DFT results

Calculations on monoclinic Na2Te3Mo3O16 in C2 with TASK yield a calculated width of the largest electronic gap close to EF of 3.326 eV and a calculated energy separation between the highest filled and lowest empty states of 3.326 eV. Experiment gives it a band gap of 2.95 eV.

Calculations on the Hf_Sn defect in kesterite SnZnCuAgSe4 (1 out of 4) with DFT-HSE06 yield a calculated width of the largest electronic gap close to EF of 1.168 eV and a calculated energy separation between the highest filled and lowest empty states of 1.168 eV. When SnZnCuAgSe4 (alloy, I-4) is measured, the band gap is 1.12 eV (film).

With GW (G0W0 from r2SCAN), we obtain for the Co_Cu defect in monoclinic HfCu2Sr2Se5 in C2/m (25% Co doping) a calculated width of the largest electronic gap close to EF of 0.200 eV and a calculated energy separation between the highest filled and lowest empty states of 0.200 eV.

With DFT-HSE06, we obtain for the Te_Po defect in orthorhombic TaK3Se2Po2 in Fmm2 (1 out of 8) a calculated width of the largest electronic gap close to EF of 2.021 eV and a calculated energy separation between the highest filled and lowest empty states of 2.021 eV.

With DFT-HSE06, we obtain for the S_O defect in trigonal ZrCaTeO6 in P312 (1 out of 18) a calculated width of the largest electronic gap close to EF of 3.277 eV and a calculated energy separation between the highest filled and lowest empty states of 3.277 eV.

Calculations on the Au_Ge defect in hexagonal GeI2 in P63mc (1 out of 8) with B3PW91 yield a calculated width of the largest electronic gap close to EF of 1.594 eV, a calculated energy separation between the highest filled and lowest empty states of 1.101 eV, a net μ_spin per cell of 1 Bohr magnetons and a largest single-site spin moment (m_max) of 0.281 Bohr magnetons. In experiments on undoped GeI2 (P-3m1), the band gap is 2.59 eV (optical measurement).

Calculations on the Ta_Nb defect in trigonal Nb6Mg3O11 in P-3m1 (1 out of 12) with DFT-HSE06 yield a calculated width of the largest electronic gap close to EF of 1.192 eV and a calculated energy separation between the highest filled and lowest empty states of 1.192 eV.

Calculations on the Sc_Mo defect (site 2 of 3) in hexagonal MoTe2 in P-6m2 (1 out of 12) with DFT-HSE06 (remark: doubtful: a hybrid seldom loses a moment, so this one has probably kept a false state from its start) yield a calculated width of the largest electronic gap close to EF of 0.266 eV, a calculated energy separation between the highest filled and lowest empty states of 0.000 eV, a net μ_spin per cell of 0.000 Bohr magnetons and a largest single-site spin moment (m_max) of 0.000 Bohr magnetons. When undoped MoTe2 (phase not stated) is measured, the band gap is 1.0 eV (layer-type structure).

Calculations on the Hg_Ga defect (site 1 of 3) in rhombohedral Ga7Te10 in R32 (1 out of 14) with DFT-r2SCAN yield a calculated width of the largest electronic gap close to EF of 1.264 eV and a calculated energy separation between the highest filled and lowest empty states of 0.000 eV.

With LDA+U, we obtain for the Nb_Sn defect in LiNbO3-type SnZnO3 (25% Nb doping) (remark: doubtful: the moment doesn't fit the electron count, so bands are partly filled on this k-mesh) a calculated width of the largest electronic gap close to EF of 2.174 eV and a calculated energy separation between the highest filled and lowest empty states of 0.000 eV. Measurements on undoped SnZnO3 (R3c) find a band gap of 3.4 eV.

With N12-SX, we obtain for the Lu_Sc defect in a sheet of ScI3 (1 out of 8) a calculated width of the largest electronic gap close to EF of 3.295 eV and a calculated energy separation between the highest filled and lowest empty states of 3.295 eV.

With DFT-HSE06, we obtain for the I_S defect (next to 4 Cd) in monoclinic ZnCd3S2Te2 in Pm (1 out of 8) a calculated width of the largest electronic gap close to EF of 1.268 eV and a calculated energy separation between the highest filled and lowest empty states of 0.000 eV.